DFT results

Q: What does optB88-vdW give for cubic PbHfO$_3$?
A: The V/N is 14.1 A^3/atom.
Experiment gives PbHfO3 (Pbam) a volume of 13.97 Å³/atom (diffraction).

Task: estimate the LDA result for AlB2N2Sb [Cm].
Answer: calculated minimum direct band gap 0.911 eV

Task: estimate the rSCAN result for berlinite (AlPO$_4$).
Answer: V/N 12.9 A^3/atom
As measured, it has a volume of 12.89 Å³/atom (diffraction).

Task: estimate the revPBE result for CuTe [P6$_3$/mmc].
Answer: V/N 26.6 A^3/atom
Experimentally, CuTe (Pmmn) has a volume of 22.45 Å³/atom (diffraction).

Task: estimate the PBE result for Al$_3$Sn [I4/mmm].
Answer: calculated energy band gap 0.00 eV

Q: What does PBE give for FeCl$_3$ [Pm-3m] (at a pressure of 6 GPa)?
A: The largest local magnetic moment (spin contribution) is 3.493 μ_B.
As measured, FeCl3 (R-3) at ambient pressure has an ordered moment of 4.3 μB (for Fe, 4.2 K, neutron diffraction).

Task: estimate the LDA result for Al$_2$SeS [P2$_1$/m].
Answer: hole conductivity effective mass (directional harmonic mean) 0.451 m0

Q: What does PBEsol give for CaSn$_2$AsBi [P3m1]?
A: The calculated energy band gap is 0.00 eV.

Task: estimate the PBEsol result for FeNiB [Ima2].
Answer: magnetization M 0.70 μB/atom

Q: What does GFN1-xTB (tight binding) give for TaW$_3$S$_8$ [Pmm2]?
A: The frequency of the lowest Γ-point optical mode (negative values denote imaginary frequencies) is 20.90 1/cm.

Task: estimate the LDA result for La6ZnAlC2 [P4/mmm].
Answer: DOS within ~0.2 eV of E$_F$ 1.077 states/eV per atom

Task: estimate the PBEsol result for InGaP$_2$ [P3m1].
Answer: heat of formation -0.26 eV per atom

Task: estimate the HSEsol result for a two-dimensional (2D) nanosheet of BiSbSeTe$_2$ (ε$_{biax}$ = +1% in plane) (remark: doubtful).
Answer: electron affinity χ 4.80 eV

Q: What does PBEsol give for SrVSb$_2$ [I4/mmm] (+1% (110) biaxial strain)?
A: The lattice parameter along the a axis is 4.195 Å, the unit cell dimension c is 23.93 Å, the D$_{calc}$ is 6.027 g/cc, the mean nearest-neighbour distance is 2.920 Å, the minimum first-shell coordination distance d$_{min}$ of Sb is 2.721 Å and the first-shell Sb bond distance (max.) is 2.991 Å.

Q: What does PET-OMAD-S (machine-learned potential) give for GaAlSb$_2$ [R3m] (-1.2% (0001) biaxial strain)?
A: The ΔE vs. the undeformed cell is 2.857 meV/atom and the half-trace of the in-plane stress tensor (compression negative) is -1.359 GPa.

Q: What does r2SCAN give for CdHgZn$_2$S$_4$ [P3m1] (remark: without LO-TO splitting)?
A: The highest-frequency Γ mode without LO–TO splitting is 336 1/cm.

Q: What does PET-OMat-S (machine-learned potential) give for In$_2$GaAlSb$_4$ [R3m] (remark: without LO-TO splitting)?
A: The highest-frequency Γ mode without LO–TO splitting is 300 1/cm.

Q: What does SevenNet-l3i5 (machine-learned potential) give for CoNiCuAl [I-4m2]?
A: The frequency of the lowest Γ-point optical mode (negative values denote imaginary frequencies) is 180.7 1/cm.

Task: estimate the PET-OMAD-S+D3(BJ) (machine-learned potential) result for ZnSiN$_2$ [P3m1].
Answer: frequency of the lowest Γ-point optical mode (negative values denote imaginary frequencies) 172.8 1/cm

Q: What does PBEsol give for B2 TiPt (remark: without LO-TO splitting)?
A: The highest-frequency Γ mode without LO–TO splitting is 150 1/cm.

Q: What does MACE-MPA-0 (machine-learned potential) give for YCuOS [Pmm2] (+2.4% (001) biaxial strain) (remark: without LO-TO splitting)?
A: The highest-frequency Γ mode without LO–TO splitting is 362 1/cm.

Q: What does PBEsol give for ScGaAl$_2$O$_6$ [R3]?
A: The lattice parameter along the a axis is 4.979 Å, the unit cell dimension c is 13.24 Å, the D$_{calc}$ is 4.637 g/cc, the mean nearest-neighbour distance is 1.899 Å, the minimum first-shell coordination distance d$_{min}$ of Ga is 1.948 Å and the first-shell Ga bond distance (max.) is 2.078 Å.

Task: estimate the r2SCAN result for In$_2$TeS [R-3m].
Answer: V/N 26.2 A^3/atom

Q: What does rev-vdW-DF2 give for Re$_4$SeTe$_7$ [P3m1]?
A: The DOS within ~0.4 eV of E$_F$ is 0.799 states/eV per atom, the spin polarization around the Fermi energy is 6.41 % and the largest local magnetic moment (spin contribution) is 0.349 μ_B.

Task: estimate the optB88-vdW result for FeCo$_4$ [C2/m] (+1% axial strain in the [100] direction).
Answer: calculated energy band gap 0.00 eV

Task: estimate the PBEsol result for WO$_3$ [Pm-3m] (-3% (110) biaxial strain).
Answer: frequency of the lowest Γ-point optical mode (negative values denote imaginary frequencies) -307.9 1/cm

Q: What does MEAM (force field) give for β-NiMn (at a pressure of 16 GPa)?
A: The V/N is 10.7 A^3/atom.
In the lab, NiMn (Pm-3m) at ambient pressure shows a volume of 13.23 Å³/atom (diffraction).

Q: What does LDA give for In$_2$Al$_4$NSb$_5$ [P3m1] (at a pressure of 3 GPa)?
A: The V/N is 25.8 A^3/atom.

Task: estimate the PBE result for Zn$_5$Se$_4$Te [I-4m2] (-2% (100) biaxial strain).
Answer: V/N 24.1 A^3/atom

Task: estimate the HSE06@PBE result for Na2Li2OI2 [I4/mmm].
Answer: calculated minimum direct band gap 4.665 eV

Task: estimate the GW (G₀W₀@PBE) result for cubic CaZrO$_3$.
Answer: calculated minimum direct band gap 5.146 eV

Task: estimate the PET-OMat-S (machine-learned potential) result for Au2AgBi [P-6m2].
Answer: frequency of the lowest Γ-point optical mode (negative values denote imaginary frequencies) 66.48 1/cm